DFT results

## Nb$_2$Se (C2/m, No. 12)
HSE results
remark: doubtful: it includes the strain energy of another functional's geometry
formation energy per atom: -0.66 eV/atom

## lanthanum lutetium oxide (P3m1, No. 156)
r²SCAN results
formation energy per atom: -3.74 eV/atom

## Ta$_2$W$_2$MoS$_{10}$ (Cm, No. 8)
r2SCAN+D3(BJ) results
formation energy per atom: -1.13 eV/atom

## ordered In$_{0.2}$Al$_{0.8}$N (I$\bar{4}$, No. 82)
PET-OMat-S (machine-learned potential) results
formation energy per atom: -1.13 eV/atom

## IrNiCu4 (P4/mmm)
SevenNet-l3i5 (machine-learned potential) results
formation energy per atom: 0.07 eV/atom

## ordered AgCl$_{0.5}$Br$_{0.5}$ (Fmm2, No. 42)
GGA-PBEsol results
formation energy per atom: -0.37 eV/atom

## AgGaSn$_2$ (P4/mmm, No. 123)
HSE results
formation energy per atom: 0.10 eV/atom

## Hf5Ru6Sn (Immm)
LAK results
remark: doubtful: it includes the strain energy of another functional's geometry
formation energy per atom: -0.86 eV/atom

## CsRbCuAuCl$_6$ (I$\bar{4}$m2, No. 119)
GGA-PBEsol results
formation energy per atom: -1.15 eV/atom

## CaY$_2$Cu$_6$ (P6/mmm, No. 191)
PET-MAD-S 1.6 (machine-learned potential) results
formation energy per atom: -0.18 eV/atom

## MgHf$_2$Ti$_3$Ni$_6$ (Immm, No. 71)
GGA-PBEsol results
formation energy per atom: -0.39 eV/atom

## GeScBiTe$_4$ (I$\bar{4}$m2, No. 119)
PET-OMat-S (machine-learned potential) results
formation energy per atom: -0.42 eV/atom

## NiRu$_7$ (P$\bar{6}$m2, No. 187)
r²SCAN results
formation energy per atom: 0.07 eV/atom

## Au$_3$Sn$_3$Bi (R$\bar{3}$, No. 148)
TM results
remark: doubtful: it includes the strain energy of another functional's geometry
formation energy per atom: -0.01 eV/atom

## Pt$_3$Al (Pm$\bar{3}$m, No. 221)
r2SCAN+rVV10 results
formation energy per atom: -0.71 eV/atom
lab value: Pt3Al (P4/mbm): formation enthalpy = -0.7255 eV/atom (quoted from the de Boer 1988 and Pretorius 1991 compilations)

## Zn3Cd3SnGe5As12 (P1)
r2SCAN+rVV10 results
remark: doubtful: it includes the strain energy of another functional's geometry
formation energy per atom: -0.16 eV/atom